{"compound": "Sr2CPNIBr", "space_group": "Pm", "method": "vdW-DF-C09", "hole effective mass (harmonic mean over directions) [m0]": 1.421}
{"compound": "SrYF5", "space_group": "P4/mmm", "method": "DFT-PBEsol", "ΔHf [eV atom⁻¹]": -4.04}
{"compound": "CeCu2Pb2", "space_group": "I4/mmm", "method": "DFT-r2SCAN", "V/N [Å3/atom]": 23.0}
{"compound": "Sc2FeCo3", "space_group": "R-3m", "method": "DFT-PBEsol", "incompressibility [GPa]": 113}
{"compound": "HfAu4Zn", "space_group": "F-43m", "method": "DFT-HSE06", "remark": "doubtful: it includes the strain energy of another functional's geometry", "ΔHf [eV atom⁻¹]": -0.02}
{"compound": "CuCr5Se8", "space_group": "F-43m", "system": "-2.4% biaxial strain in the (001) plane", "method": "MACE-MPA-0 (machine-learned potential)", "strain-induced change in total energy [meV per atom]": 5.964, "half-trace of the in-plane stress tensor (compression negative) [GPa]": -1.934}
{"compound": "ThSi2-type yttrium disilicide", "space_group": "I4_1/amd", "method": "r²SCAN+SOC", "V/N [Å3/atom]": 19.2, "lab value": "YSi2 (P6/mmm): volume = 17.71 Å³/atom (diffraction)"}
{"compound": "Ti2IrRh5", "space_group": "I4/mmm", "method": "DFT-r2SCAN", "average DOS within approximately ±0.2 eV of the Fermi level [states/eV per atom]": 0.857}
{"compound": "Ir3Si2", "space_group": "P-3m1", "system": "+1% biaxial strain in the (0001) plane", "method": "vdW-DF3-opt1", "average DOS within approximately ±0.2 eV of the Fermi level [states/eV per atom]": 0.207, "strain-induced change in total energy [meV per atom]": 2.703, "half-trace of the in-plane stress tensor (compression negative) [GPa]": 3.183}
{"compound": "Rb2LiCrI6", "space_group": "P-3m1", "system": "-2.25% biaxial strain in the (0001) plane", "method": "MS0", "maximum local spin moment [μ_B]": 2.999}
{"compound": "germanium", "space_group": "P4_32_12", "method": "DFT-r2SCAN", "incompressibility [GPa]": 63, "lab value": "bulk modulus = 76 GPa (Ge-III, st12, pressure derivative fixed at 5, compression)"}
{"compound": "Ga7AlAs2Sb6", "space_group": "Pm", "system": "+1.6% biaxial strain in the (001) plane", "method": "DFT (LDA)", "strain-induced change in total energy [meV per atom]": 3.568, "half-trace of the in-plane stress tensor (compression negative) [GPa]": 1.357}
{"compound": "Ni5S5O3", "space_group": "Cm", "method": "DFT (LDA)", "remark": "doubtful: it includes the strain energy of another functional's geometry", "ΔHf [eV atom⁻¹]": -0.66}
{"compound": "Mg5ZnSSe5", "space_group": "R3", "method": "PET-OMAD-S (machine-learned potential)", "remark": "without LO-TO splitting", "ω_max(Γ) [cm^-1]": 329}
{"compound": "RbCrTeO6", "space_group": "P312", "system": "at 5 GPa", "method": "mBJ", "maximum local spin moment [μ_B]": 0.900}
{"compound": "Hf3NbCN3", "space_group": "Amm2", "system": "-1.5% biaxial strain in the (001) plane", "method": "DFT-r2SCAN", "longest center-to-vertex distance in the C coordination polyhedron [Å]": 2.225, "strain component in the direction normal to (001) [%]": 0.655}
{"compound": "Pd2GeO6", "space_group": "C2/m", "method": "SevenNet-0 (machine-learned potential)", "remark": "doubtful: it includes the strain energy of another functional's geometry", "ΔHf [eV atom⁻¹]": -0.64}
{"compound": "BiZnSbO", "space_group": "P4/nmm", "system": "on the lattice of YZnSbO", "method": "DFT-r2SCAN", "⟨dNN⟩ [Å]": 2.520, "average distance from the Bi site to its 4 nearest neighbors [Å]": 2.354}
{"compound": "CdBi2O6", "space_group": "P-31m", "method": "PET-OMat-S (machine-learned potential)", "incompressibility [GPa]": 89}
{"compound": "In7Te", "space_group": "Fm-3m", "system": "-0.8% uniaxial strain along [111]", "method": "DFT-r2SCAN", "remark": "doubtful: the k-mesh, or the interpolation on it, may be too coarse", "average DOS within approximately ±0.2 eV of the Fermi level [states/eV per atom]": 0.349, "strain-induced change in total energy [meV per atom]": 0.278, "uniaxial stress (+ tensile, − compressive) [GPa]": -0.426}
{"compound": "C6H18B3Cl6N3Si3", "space_group": "R3c", "method": "DFT (LDA)", "remark": "doubtful: it includes the strain energy of another functional's geometry", "ΔHf [eV atom⁻¹]": -0.66}
{"compound": "discandium carbide", "space_group": "P-3m1", "system": "-1.5% biaxial strain in the (0001) plane", "method": "DFT-r2SCAN", "strain component in the direction normal to (0001) [%]": 0.278}
{"compound": "Sr2MgO2I2", "space_group": "C2/m", "method": "DFT-r2SCAN", "V/N [Å3/atom]": 25.1}
{"compound": "SrAg2GeS3Se", "space_group": "P2_1", "method": "DFT-PBEsol", "computed smallest valence-to-conduction band gap at the same k-point [eV]": 0.227}